DFT results

revTPSS gives Ta3Cr8Al in P3m1 a volume of 13.2 Å³/atom.
r2SCAN predicts that tetragonal Ga₃Ni₁₂W in P4/mmm has a volume of 11.2 Å³/atom.
r2SCAN gives Ni27ZnSi26 in Pm-3m a volume of 10.9 Å³/atom.
r2SCAN gives monoclinic YNaI₄ in P2/m a volume of 41.8 Å³/atom.
r2SCAN predicts that monoclinic WSn₂O₅ in P2₁/c has a volume of 17.1 Å³/atom.
r2SCAN+D4 predicts that trigonal RhPrBr in P-3m1 has a volume of 28.3 Å³/atom.
r2SCAN predicts that Co4Al20O in P-42m (no spin) has a volume of 15.1 Å³/atom.
r2SCAN gives monoclinic Ta₂Mg₂O₇ in P2₁/c a volume of 12.4 Å³/atom.
r2SCAN+rVV10 predicts that α-AlCaBaF₇ has a volume of 13.2 Å³/atom. As measured, it has a volume of 13.59 Å³/atom (293 K, diffraction).
r2SCAN+rVV10 gives tetragonal HgAg₂GeTe₄ in I-4 a volume of 31.7 Å³/atom.
r2SCAN gives hexagonal Ga₂Co₃Y in P6/mmm a volume of 14.8 Å³/atom. In experiments on it, the volume is 15.18 Å³/atom (diffraction).
r2SCAN gives orthorhombic Cu₃PdLa₃ in Imm2 a volume of 23.8 Å³/atom.